DFT results

Crystal, Symmetry, System, Method, Remark, Result, lab value
Sc2AlHg, Fm-3m, -, MS2, -, volume 20 Å³ per atom, -
LaRu2Ge2, I4/mmm, -, HSE06, without LO-TO splitting, top optical phonon 296 cm⁻¹, -
ordered In0.75Ga0.25As0.75P0.25, R3m, -, PBEsol, -, lowest optical phonon at the zone centre (negative if imaginary) 35.90 cm⁻¹; mean lattice thermal conductivity at 300 K 12.62 W/(m K); lattice thermal conductivity across the c axis at 300 K 13.36 W/(m K); mean lattice thermal conductivity at 300 K with a single isotope of each element 12.66 W/(m K), -
SnGe7Pb4, P3m1, -, WC, -, energy of formation 0.3 eV per atom, -
Sr4SSe3, R-3m, -, PET-MAD-S 1.6 (machine-learned potential), -, lowest optical phonon at the zone centre (negative if imaginary) 62.10 cm⁻¹; mean lattice thermal conductivity at 300 K 7.086 W/(m K); lattice thermal conductivity across the c axis at 300 K 7.430 W/(m K); lattice thermal conductivity along the c axis at 300 K 6.397 W/(m K); mean lattice thermal conductivity at 300 K with a single isotope of each element 7.293 W/(m K), -
ordered Sc0.5In0.5N, P4mm, -, PBEsol, -, calculated smallest direct gap 0.537 eV, -
CuGa2AsSeS, C2221, -, PBEsol, -, shear modulus (Hill average) 35.75 GPa; Young's modulus (Hill average) 92.41 GPa; highest zone-centre vibration of the computed cell 332.1 cm⁻¹; energy of mixing from CuGa2AsSe2 and CuGa2AsS2 in the I-4m2 structure -0.883 meV/atom; Poisson's ratio (Hill average) 0.292; longitudinal speed of sound in a polycrystal 4.851 km/s, -
W3V, Cmmm, -, SevenNet-l3i5 (machine-learned potential), -, shear modulus (Hill average) 64.45 GPa; Young's modulus (Hill average) 180.9 GPa; Poisson's ratio (Hill average) 0.404; longitudinal speed of sound in a polycrystal 4.977 km/s; transverse speed of sound in a polycrystal 2.000 km/s; elastic Debye temperature 270.4 K, -
MgAlInSe4, Imma, -, optB86b-vdW, -, energy of formation -0.8 eV per atom, -
SnPbGe2, Pmc21, -, PBEsol, without LO-TO splitting, top optical phonon 220 cm⁻¹, -
ZrSn2S2Se4, P3m1, uniaxial [0001] strain of -1.2%, TASK, -, calculated smallest direct gap 1.637 eV, -
Na2LaTlI6, R3, at 1 gigapascals, PBEsol, -, volume 39 Å³ per atom, -
RuRh2Ag, P3m1, using the RuCo2Ag cell parameters, PBEsol, -, density of states within about 0.2 eV of the Fermi level 1.163 states/eV per atom; mean Fermi velocity 3.467 10⁵ m/s, -
Sr2EuCaMg2, I4/mmm, -, PBEsol, not the ground state; without LO-TO splitting, top optical phonon 175 cm⁻¹, -
ordered Mg0.4Zn0.6O, I4/mmm, -, SCAN, doubtful: it includes the strain energy of another functional's geometry, energy of formation -2.2 eV per atom, -
SrLa2, I4/mmm, -, PET-OMat-S (machine-learned potential), -, bulk modulus 19 GPa, -
ZrNb3C3, R3m, at 4.5 GPa, HSE06, -, calculated band gap 0.0 eV, -
InMnVF6, P312, -, r2SCAN, -, largest spin moment on one atom 4.415 μB, -
ordered AlSnSe0.5S1.5, Fmm2, -, r2SCAN, -, volume 24 Å³ per atom, -
Mo4Cu3Pt, Fmm2, on the lattice of Mo4Ir3Pt, v2-sregTM, -, density of states within about 0.2 eV of the Fermi level 0.700 states/eV per atom, -
ordered Sc0.25In0.5Al0.25N, Cmmm, -, MACE-MPA-0 (machine-learned potential), -, energy of formation -0.5 eV per atom, -
Be2SnSiP4, I-4, -, PBEsol, -, bulk modulus 87 GPa, -
Ta2WTi, Fm-3m, on the lattice of Ta2WRu, LDA, -, density of states within about 0.2 eV of the Fermi level 1.292 states/eV per atom, -
BeMg3Se2Te2, Pmm2, -, r2SCAN, without LO-TO splitting, top optical phonon 454 cm⁻¹, -
zinc-blende GaN, F-43m, -, r2SCAN, -, shear modulus (Hill average) 111.8 GPa; Young's modulus (Hill average) 281.5 GPa; elastic constant C11 279.1 GPa; elastic constant C12 153.0 GPa; elastic constant C44 163.9 GPa, "C11 = 285 GPa (4.7 K, picosecond acoustics); GaN (F-43m): Young's modulus = 293 GPa (film, Berkovich nanoindentation), C12 = 149 GPa (film, 515 nm, 295 K, surface Brillouin scattering), C44 = 157.7 GPa (film, 515 nm, 295 K, surface Brillouin scattering); GaN (P63mc): shear modulus = 123 GPa (isotropic average of measured elastic constants)"
AlB2-type HfB2, -, uniaxial [11-20] strain of -1.5%, TPSS, -, "density of states within about 0.2 eV of the Fermi level 0.092 states/eV per atom; energy relative to the unstrained cell 4.163 meV/atom; uniaxial stress, positive in tension -9.101 GPa", -
RbYS2, R-3m, at 2 GPa, LDA, -, volume 25 Å³ per atom, "RbYS2 (R-3m) at ambient pressure: volume = 26.95 Å³/atom (302 K, diffraction)"
Mg4Cu3Ga, P4/mmm, on the lattice of Mg4Au3Ga, MS-B86bl, doubtful, density of states within about 0.2 eV of the Fermi level 0.342 states/eV per atom, -
ordered Ga1.5Al0.5NSb, R3m, -, r2SCAN, -, lowest optical phonon at the zone centre (negative if imaginary) -33.29 cm⁻¹, -
Hf8In, I4/mmm, -, r2SCAN, -, energy of formation -0.1 eV per atom, -
WRh, P4/mmm, -, PBEsol, -, volume 14 Å³ per atom, -
BeZnHgTe3, Cc, -, PBEsol, -, transverse speed of sound in a polycrystal 1.913 km/s; elastic Debye temperature 210.4 K, -